First-principles data

At the r²SCAN+rVV10 level, SiAs [R-3m] shows a calculated direct gap E$_{g}$^dir of 1.81 eV. As measured, SiAs (C2/m) has a band gap of 1.45 eV (powder, diffuse reflectance).
According to r2SCAN, rhombohedral SnZn$_{3}$Y$_{4}$ [R$\bar{3}$m] has a calculated band gap with SOC of 0.00 eV.